Calculated properties

Ca2GaMoO6 (space group P2_1/c) by r²SCAN+U -> Bader partial charge averaged over Ca sites 1.60 e, Bader partial charge averaged over Ga sites 2.03 e, Bader partial charge averaged over Mo sites 2.63 e, Bader partial charge averaged over O sites -1.31 e
Co2MnS4 (space group Imma) by DFT-r2SCAN -> elastic stiffness C11 150 GPa, elastic stiffness C12 38.7 GPa, elastic stiffness C13 61.0 GPa, elastic stiffness C22 165 GPa, elastic stiffness C23 59.9 GPa, elastic stiffness C33 134 GPa
TiIr6Ga5 (space group Immm) by DFT-r2SCAN -> ε″ (interband, 3 eV) 17, ε″ (interband, 5 eV) 8.8
Pb2PaVO6 (space group P21/c) by DFT-r2SCAN -> conduction-band effective mass 3.60 m0
Ag2RhF5 (space group Cmcm) by DFT-r2SCAN -> cell volume per atom 16.0 Å3/atom
AsBa2Rh4Sb3 (space group P-4m2) by DFT-r2SCAN -> calculated SOC-corrected band gap 0.00 eV
RhRuY4 (space group I4_1/amd) by DFT-r2SCAN -> real dielectric function ε_1(633 nm) -0.93, ε_2 at 633 nm 12
Br5Ca2Na (space group Cmcm) by r²SCAN+rVV10 shifted to the HSE06 gap -> refractive index in the long-wavelength limit 1.69, high-frequency dielectric constant ε_∞ 2.85, index of refraction at 589 nm 1.72, Δn(λ → ∞) 0.018, birefringence at 589 nm 0.020, V_d 34
CaMo2O4 (space group Fd-3m) by r²SCAN+U -> elastic stiffness C11 164 GPa, elastic stiffness C12 140 GPa, elastic stiffness C44 41.3 GPa
CaO4PTl (space group P2_1/m) by r²SCAN+rVV10 -> cell volume per atom 15.7 Å3/atom
At2ClZr (space group Cmcm) by DFT-HSE06 -> calculated SOC-corrected band gap 0.00 eV
C7H6ClNS (space group P-1) by r²SCAN+rVV10 -> cell volume per atom 11.0 Å3/atom; vs measured: volume = 11.88 Å³/atom (294 K, diffraction)